Calculated properties

v2-sregTM predicts that the (101) surface plane of tetragonal Nb4MoGe3 in #140 (11.3 Å thick film) has a workfunction of 4.1 eV.

DFT-LDA gives an isolated sheet of hexagonal LaHBr2 in #194 (thickness 1 layer) a valence band maximum below the vacuum level of 7.2 eV.

HSE12 gives monoclinic CdHgZn2Te3Se in #6 (remark: doubtful: it includes the strain energy of another functional's geometry) a mixing energy relative to CdHgZn2Te4 and CdHgZn2Se4 in the Pm structure of -2.410 meV per atom.

DFT (r2SCAN) predicts that orthorhombic In5Al2PAs6 in #44 has a computed largest gap near E_F of 0.732 eV and a computed energy gap between occupied and unoccupied states of 0.732 eV.

rVV10 predicts that Co_Ru in trigonal RuI3 in #162 (1/6 substitution) has a density of states N(E) averaged over approximately E_F ± 0.4 eV of 0.969 states/eV per atom, an electron spin polarization in an energy window around E_F of -20.84 %, a net spin magnetisation per cell of 3.412 Bohr magnetons and a largest on-site spin moment of 0.446 Bohr magnetons.

DFT (r2SCAN) gives the (001) surface plane of tetragonal MgAgBi in #129 (13.7 Å thick film) a surface energy per unit area of 0.3 J/m2.

DFT (PBEsol) predicts that neutral V_Sn (next to 6 S) in a sheet of Sn2PtS5Se (27-atom simulation cell, with respect to the elemental phases) has a formation energy E_f of 4.7 eV.

hybrid DFT (HSE06) predicts that Bi_Ge (site 3 of 3) in orthorhombic SnGe3O8 in #47 (1/9 substitution) has a computed largest gap near E_F of 1.620 eV and a computed energy gap between occupied and unoccupied states of 0.000 eV.

DFT (r2SCAN) gives Fe_Cu in trigonal Mg6Pd2Cu in #164 (1/4 substitution) a density of states N(E) averaged over approximately E_F ± 0.4 eV of 0.352 states/eV per atom, an electron spin polarization in an energy window around E_F of -9.51 %, a net spin magnetisation per cell of 2.772 Bohr magnetons and a largest on-site spin moment of 2.968 Bohr magnetons.

hybrid DFT (HSE06) predicts that S_P (9-fold site) in trigonal YbRh6P4 in #143 (1/12 substitution) has a density of states N(E) averaged over approximately E_F ± 0.4 eV of 0.382 states/eV per atom.

DFT (PBEsol) gives monoclinic AlNbO4 (remark: doubtful) an electron band mass of 1.29 m₀.

DFT (r2SCAN) predicts that monoclinic Ba2Nb2O7 in #12 has a unit-cell edge length a of 7.996 Å, a lattice constant b of 10.50 Å and a lattice constant c of 5.456 Å.

DFT-LDA gives Br_Te (next to 3 Hg and 1 Zn) in monoclinic Hg2Zn2S3Te in #6 (1/4 substitution) a computed energy gap between occupied and unoccupied states of 0.000 eV.

DFT (PBEsol) predicts that the (010) surface plane of orthorhombic Mo2Si3Ge in #38 (4.6 Å thick film) has a surface energy per unit area of 2.2 J/m2.

SG4 predicts that In_Sn (site 2 of 3) in trigonal AuCu2Sn3 in #164 (1/18 substitution) has a density of states N(E) averaged over approximately E_F ± 0.4 eV of 0.335 states/eV per atom.

DD-RSH-CAM predicts that Cl substituting for S in CsCuS in Cmcm (1 in 12) has a computed largest gap near E_F of 1.862 eV, a computed energy gap between occupied and unoccupied states of 1.862 eV, a net spin magnetisation per cell of 1 Bohr magnetons and a largest on-site spin moment of 0.101 Bohr magnetons.

DFT (r2SCAN) gives a neutral Yb vacancy in Yb2Pd2In in P4/mbm (40-atom cell, from the pure elements) (remark: doubtful) a formation energy E_f of 3.1 eV.

DFT (PBEsol) predicts that neutral V_Ni in tetragonal Sr2NiTaO6 in #87 (40-atom simulation cell, with respect to the elemental phases) has a formation energy E_f of 4.5 eV.

DFT (r2SCAN) gives the (101) surface plane of tetragonal MnAu4Ag in #123 (9.4 Å thick film) (remark: not the ground state) a mean distance to the closest neighbouring atom of 2.769 Å, a height difference between the highest and lowest nuclei in the film of 8.325 Å and a minimum interatomic distance of 2.647 Å.

hybrid DFT (HSE06) predicts that the (001) surface plane of monoclinic Hf2Zr2N3 in #12 (10.8 Å thick film) has a workfunction of 3.5 eV.

DFT (r2SCAN) gives Ta_Y in tetragonal YCo2Ga2 in #139 (1/5 substitution) a density of states N(E) averaged over approximately E_F ± 0.4 eV of 0.614 states/eV per atom.

DFT (r2SCAN) predicts that orthorhombic La2Pt3AgGe4 in #21 has a unit-cell edge length a of 6.255 Å, a lattice constant b of 6.259 Å and a lattice constant c of 10.11 Å.

hybrid DFT (HSE06) gives SrB4O7 in Pmn21 a computed largest gap near E_F of 9.185 eV and a computed energy gap between occupied and unoccupied states of 9.185 eV. When it is measured, the optical gap is 10.33 eV (orthorhombic Pmn21, optical absorption edge).

r2SCAN+rVV10 predicts that Zn substituting for Cu in CuSbTe in Pnma (1 in 8) (remark: doubtful: it includes the strain energy of another functional's geometry) has an energy of substitution of 0.1 eV.

hybrid DFT (HSE06) predicts that the (110) surface of Y2CoZn in P4/mmm (4.8 Å film) has an electron spin polarization in an energy window around E_F of -9.27 % and a largest on-site spin moment of 1.754 Bohr magnetons.

DFT-LDA predicts that the (001) surface plane of arsenopyrite-type IrN2 (9.3 Å thick film) (remark: doubtful: it includes the strain energy of another functional's geometry) has a surface energy per unit area of 1.8 J/m2.

r2SCAN+SOC predicts that neutral C_i in monoclinic ScHfZr2N4 in #10 (32-atom simulation cell, with respect to the elemental phases) (remark: doubtful: it includes the strain energy of another functional's geometry) has a formation energy E_f of 4.4 eV.

SCAN gives Ni substituting for Hf in Hf2Si in I4/mcm (25% Ni) a density of states N(E) averaged over approximately E_F ± 0.4 eV of 0.660 states/eV per atom.

hybrid DFT (HSE06) predicts that neutral V_N (6-fold site) in rhombohedral Mg3TiTa3N8 in #166 (calculated in a cell of 30 atoms) has a density of states N(E) averaged over approximately E_F ± 0.4 eV of 0.160 states/eV per atom.

DFT (r2SCAN) predicts that the (100) surface plane of tetragonal AgHg2AlSe4 in #121 (9.0 Å thick film) has a valence band maximum below the vacuum level of 6.1 eV.

DFT (PBEsol) predicts that a (010) film of Ta3Al (about 10 Å thick (on the ordered crystal's own axes), with Si for the outermost Al) has a density of states N(E) averaged over approximately E_F ± 0.2 eV of 0.866 states/eV per atom.

DFT (r2SCAN) gives the (100) surface plane of tetragonal TaNb5W2 in #139 (9.1 Å thick film) a mean distance to the closest neighbouring atom of 2.720 Å, a height difference between the highest and lowest nuclei in the film of 6.787 Å and a minimum interatomic distance of 2.671 Å.